Computed values

Compound, Symmetry, Case, Functional, Remark, Average volume per atom [Å³/atom], measured
hexagonal MoN, P63/mmc, -0.8% uniaxial strain parallel to [11-20], GGA-PBEsol, -, 9.8, unstrained MoN (P63mc): volume = 10.01 Å³/atom (diffraction)
rhombohedral Li2NbOsO6, R3, -, GGA-PBE, -, 10.6, -
hexagonal LiMgPt4, P-6, (0001) in-plane biaxial strain of +1.2%, MACE-MPA-0 (machine-learned potential), -, 15.4, -
tetragonal Ba2HfPbO6, P4/mmm, +3% uniaxial strain parallel to [100], GGA-PBE, -, 15.8, -
orthorhombic Au7Ag, Pmmm, +0.75% uniaxial strain parallel to [001], EAM (force field), -, 16.9, -
Ni4GeSi3, P21, -1.5% biaxial strain in the (001) plane, GGA-PBEsol, -, 12.0, -
delafossite CuInO2, R-3m, -, PET-OMAD-S (machine-learned potential), -, 13.7, volume = 13.60 Å³/atom (diffraction)
orthorhombic AuAg12In3, Pmmm, -0.8% uniaxial strain parallel to [010], r²SCAN, -, 18.1, -
rhombohedral TaNbSi2, R-3m, -, r²SCAN, -, 16.9, -
tetragonal Fe5Co4Pt2Ni3, P4mm, -, SevenNet-l3i5 (machine-learned potential), doubtful: it relaxed to a cell whose proportions differ from the given one's by over 8%, 11.9, -
hexagonal HfZrN2, P-6m2, +1.6% uniaxial strain parallel to [1-100], PET-OMat-S (machine-learned potential), -, 12.0, -
tetragonal Al2O2Te, I4/mmm, -, GGA-PBE, -, 14.3, -